## monoclinic indium aluminum antimonide InAl₄Sb₅ [Cm]
revPBE results
remark: doubtful: it includes the strain energy of another functional's geometry
formation energy: -0.18 eV per atom

## Ba2LaAg3O7 [Pmmm]
PBEsol results
formation energy: -1.63 eV per atom

## trigonal ZrSi₂CGe₂ [P3m1]
PW91 results
remark: doubtful: it includes the strain energy of another functional's geometry
formation energy: 0.16 eV per atom

## trigonal magnesium mercury zinc sulfide MgHgZn₂S₄ [P3m1]
MACE-MPA-0 (machine-learned potential) results
formation energy: -0.77 eV per atom

## orthorhombic intermetallic Fe₃CoPdCu [Amm2]
PET-OMat-S (machine-learned potential) results
formation energy: 0.04 eV per atom

## monoclinic Pb₄S₂SeTe [C2/m]
r2SCAN results
formation energy: -0.62 eV per atom

## tetragonal indium aluminum phosphide In₂AlP₃ [I4̄m2]
LDA results
remark: doubtful: it includes the strain energy of another functional's geometry
formation energy: -0.34 eV per atom

## monoclinic tin tungsten selenide SnWSe₄ [P2/m]
vdW-DF-cx results
formation energy: -0.30 eV per atom

## HfS [P63mc]
PET-MAD-S 1.6 (machine-learned potential) results
formation energy: -1.13 eV per atom

## monoclinic In₃NP₂ [Pm]
PET-OMat-S (machine-learned potential) results
formation energy: -0.05 eV per atom

## orthorhombic In₄PAs₂Sb [Pmm2]
PBE+D4 results
remark: doubtful: it includes the strain energy of another functional's geometry
formation energy: -0.11 eV per atom

## Li2Fe3NbO8 [R-3m]
revPBE results
remark: not the ground state; doubtful: it includes the strain energy of another functional's geometry
formation energy: -1.71 eV per atom

## trigonal AlIn₃N₃As [P3m1]
PBEsol results
formation energy: -0.15 eV per atom

## orthorhombic tantalum chromium molybdenum phosphide TaCrMo₂P₄ [Pmm2]
PET-OMat-S (machine-learned potential) results
formation energy: -0.65 eV per atom

## tetragonal strontium lead titanium oxide SrPbTi₂O₆ [P4/mmm]
PBE results
formation energy: -2.73 eV per atom

## cubic intermetallic Cr₃Ga [Pm3̄n]
PBE results
formation energy: -0.04 eV per atom
measured: formation enthalpy -47.2 kJ/mol (powder, 298 K, direct synthesis calorimetry)

## monoclinic BiSbTe₃ [Cc]
PBEsol results
formation energy: -0.05 eV per atom

## orthorhombic Ca₃GeS [Imma]
r2SCAN results
formation energy: -1.27 eV per atom

## cubic intermetallic Mg₃Sn [Pm3̄m]
r2SCAN results
formation energy: -0.14 eV per atom

## hexagonal LiBC [P6₃/mmc]
MS2 results
formation energy: -0.43 eV per atom

## CoNiP2 [P4/mmm]
PBE results
remark: doubtful: it includes the strain energy of another functional's geometry
formation energy: -0.01 eV per atom

## GeMoP2F4 [Amm2]
PET-MAD-S 1.6+D3(BJ) (machine-learned potential) results
formation energy: -1.22 eV per atom

## rhombohedral scandium bismuth aluminum oxide ScBi₂AlO₆ [R3]
PBEsol results
formation energy: -2.34 eV per atom

## ZrWSe5 [I4mm]
PBE results
formation energy: -0.28 eV per atom